DFT results

- monoclinic BMo₂PW₂ (space group P2₁, no. 4), +0.5% uniaxial strain along [100]: PBEsol atomic volume 13.8 Å³ per atom
- Hf2ZrTiSi4 (space group Pmm2): PET-OMat-S (machine-learned potential) atomic volume 17.2 Å³ per atom
- tetragonal O₆Sr₂TiZr (space group P4mm, no. 99): WC atomic volume 13.0 Å³ per atom
- rhombohedral Co₃FeMnNi₃ (space group R3̄m, no. 166): MEAM (force field) atomic volume 11.2 Å³ per atom
- tetragonal Ba₂CrNiO₆ (space group P4/mmm, no. 123): PBE atomic volume 13.1 Å³ per atom
- Sr2TiSnO6 (space group P4/mmm), at 4 GPa: PBEsol atomic volume 12.3 Å³ per atom
- trigonal C₂PbSi₂Sn (space group P3m1, no. 156): rev-vdW-DF2 atomic volume 16.7 Å³ per atom
- rhombohedral AgF₁₂LiSb₂ (space group R3̄m, no. 166), at 2.5 GPa: PBEsol atomic volume 16.2 Å³ per atom
- α′-Ag3In (space group Pm-3m): revTPSS atomic volume 17.7 Å³ per atom; vs expt.: volume = 17.79 Å³/atom (diffraction)
- hcp Pd: GFN1-xTB (tight binding) atomic volume 15.9 Å³ per atom; vs expt.: Pd (Fm-3m): volume = 14.75 Å³/atom (diffraction)
- trigonal GdO₃Sc (space group P3m1, no. 156): PBEsol atomic volume 12.4 Å³ per atom; vs expt.: GdO3Sc (Pnma): volume = 12.47 Å³/atom (diffraction)
- rhombohedral Al₂AsSb (space group R3m, no. 160), +2% uniaxial strain along [11-20]: PET-MAD-S 1.6 (machine-learned potential) atomic volume 26.4 Å³ per atom